{"formula": "In₄PAs₂Sb", "sg": "R3m, #160", "case": "(0001) in-plane biaxial strain of +3%", "xc": "LDA", "atomic volume [Å³/atom]": 29.6}
{"formula": "Ga2PSb", "sg": "P-4m2", "case": "on the lattice of Ga2AsSb", "xc": "PET-OMAD-S (machine-learned potential)", "lowest optical phonon frequency at Γ (imaginary shown as negative) [cm⁻¹]": 77.12}
{"formula": "4H-ZnS", "sg": "P63mc", "xc": "Stillinger-Weber (force field)", "atomic volume [Å³/atom]": 19.7, "experimental value": "volume = 19.81 Å³/atom (4-layer polytype, diffraction)"}
{"formula": "Ge₅C₃", "sg": "P4̄3m, #215", "xc": "SCAN", "remark": "without LO-TO splitting", "highest phonon wavenumber at q = 0 (without LO–TO splitting) [cm⁻¹]": 611}
{"formula": "ordered Cd₀.₃₇₅Zn₀.₆₂₅", "sg": "Pmm2, #25", "case": "under 9 GPa", "xc": "GGA-PBEsol", "maximum distance from Cd to its first-shell neighbors [Å]": 2.856, "relative volume change [%]": -9.056}
{"formula": "galena (PbS)", "xc": "optB88-vdW", "Hill shear modulus [GPa]": 30.73, "Young's modulus (Voigt–Reuss–Hill average) [GPa]": 78.11, "C11 [GPa]": 138.5, "C12 [GPa]": 16.00, "C44 [GPa]": 18.60, "experimental value": "shear modulus = 32.6 GPa (galena, isotropic mean value for mineral), Young's modulus = 70.2 GPa (300 K, ultrasonic pulse-echo), C11 = 127 GPa (galena, single crystal, 298 K), C12 = 29.8 GPa (cubic), C44 = 24.8 GPa (galena, single crystal, 298 K)"}
{"formula": "Cs₂MnNiI₆", "sg": "P3̄m1, #164", "case": "uniaxial strain ∥ [11̄00]: -1.2%", "xc": "GGA-PBE", "largest single-site spin moment (m_max) [Bohr magnetons]": 4.302, "strain energy [meV/atom]": 0.301, "axial stress under uniaxial loading (tensile positive) [GPa]": -0.183}
{"formula": "CoNiAl₅", "sg": "Cm, #8", "xc": "GGA-PBEsol", "atomic volume [Å³/atom]": 13.6}